Simulation summary

According to ωB97X, Ag$_{2}$GeS$_{3}$ (#14) has a calculated energy gap of 6.78 eV. Experiment gives Ag2GeS3 (Cmc21) a band gap of 1.98 eV (optical absorption edge).
According to HSE06, Sc$_{10}$SbAs$_{7}$Se$_{2}$ (#6) has a calculated energy gap of 0.00 eV.
At the PBEsol+DMFT level, CoPdNi$_{4}$ (#99) shows a calculated energy gap of 0.00 eV.
According to TPSS, SrIr$_{2}$O$_{6}$ (#162) has a calculated energy gap of 0.00 eV.
At the optB88-vdW level, a FeCu$_{8}$(100) slab (#139) (7.6 Å film) (remark: not the ground state) shows a calculated energy gap of 0.00 eV.
According to HSE06, AlGeO$_{3}$ (#162) has a calculated energy gap of 5.03 eV.
At the GGA-PBEsol level, a Sr$_{2}$PdCuAs$_{2}$(11$\bar{2}$0) slab (#187) (8.4 Å film) shows a calculated energy gap of 0.00 eV.
At the HSE06@PBE level, a sheet of GeSb2SeTe3 (Pm) (1 layer) shows a calculated energy gap of 0.68 eV.
According to HISS, Au$_{2}$SnBi (#59) has a calculated energy gap of 0.00 eV.
At the HSE06 level, an ordered Ga$_{0.75}$Al$_{0.25}$P$_{0.75}$As$_{0.25}$(010) slab (#25) (9.7 Å film) shows a calculated energy gap of 1.52 eV.
According to r²SCAN, the (10-10) surface of Co2AlSi2 (P-3m1) (10.1 Å film) has a calculated energy gap of 0.00 eV.
According to vdW-DF2, a MgY$_{2}$CoO$_{6}$(11$\bar{2}$0) slab (#148) (10.8 Å film) has a calculated energy gap of 0.00 eV.
According to GW (G₀W₀@r²SCAN), BiSbO$_{3}$ (#4) has a calculated energy gap of 3.03 eV.
At the sX-LDA level, a film, in (001) orientation, of RbAgS$_{3}$ (about 10 Å thick (on the ordered crystal's own axes), with Te for the outermost S) shows a calculated energy gap of 1.95 eV.
According to HSE06, the (100) surface of W7Ag (Cmmm) (4.7 Å film) has a calculated energy gap of 0.00 eV.
At the HSE12 level, TiCo (Cmcm) shows a calculated energy gap of 0.00 eV. Experiment gives TiCo (Pm-3m) a band gap of 0 eV (a metal, no gap).